Computed values

crystal	space group	system	experiment	functional	cell volume per atom [Å³ per atom]
B$_2$GeIrOs$_4$Ta$_2$	P4/mbm, no. 127	-	-	r²SCAN	13.0
ScHf3Al8	R3m	-	-	r²SCAN	17.3
Pb2ZnNiO6	R3	-	-	r2SCAN+U	12.1
ordered Sr$_{1.25}$Ca$_{0.75}$Nb$_2$SiO$_7$	P1, no. 1	-	-	r²SCAN	13.2
Ba3GaSb3	Cmce	-	-	r2SCAN+rVV10	38.3
AgMn12Se12At	P1	-	-	HSE	26.7
CoO$_4$RhTl	Pmmn, no. 59	-	-	r²SCAN	13.6
Hf$_7$Pd$_8$Sb$_4$Sn$_4$	I$\bar{4}$m2, no. 119	-	-	r2SCAN+rVV10	21.6
AgBa$_{10}$F$_{10}$Na$_9$Te$_{10}$	P$\bar{4}$, no. 81	-	-	r2SCAN+rVV10	26.8
K3LuH6	P21/c	-	-	HSE	19.4
gallium(II) oxide	Imm2, no. 44	-	-	r²SCAN	15.3
Nd$_4$Te$_3$	I$\bar{4}$3d, no. 220	-	-	r2SCAN+rVV10	29.5
Mo$_8$SbTc	Cmcm, no. 63	nonmagnetic calculation	-	r2SCAN+rVV10	16.5
Al$_3$O$_6$V	C2, no. 5	-	-	r2SCAN+U	9.9
ordered Mg$_{0.5}$Cd$_{0.5}$S	I$\bar{4}$2d, no. 122	-	-	r²SCAN	23.9
AgCuS$_4$Sb$_2$	P2$_1$/m, no. 11	-	-	r2SCAN+D4	22.0
Ba$_2$NNb$_2$O$_5$	Cmcm, no. 63	-	-	r²SCAN	14.4
FeB	R-3m	-	FeB (Pnma): volume 8.23 Å³/atom (300 K, diffraction)	r²SCAN	8.9
AgF$_3$Ni	Cmcm, no. 63	-	-	r²SCAN	12.0
Ce$_{12}$CsO$_{24}$	P$\bar{3}$m1, no. 164	-	-	r²SCAN	14.2
Ca$_3$Mg$_{22}$ScY$_3$	R3m, no. 160	-	-	r²SCAN	25.8
CaHfSc$_2$Te$_6$	C2/m, no. 12	-	-	r2SCAN+rVV10	31.4
Sr3Mg3Sb4	I-43d	-	-	r²SCAN	30.5
Ba20O19(O2)	I4/m	-	-	r²SCAN	21.0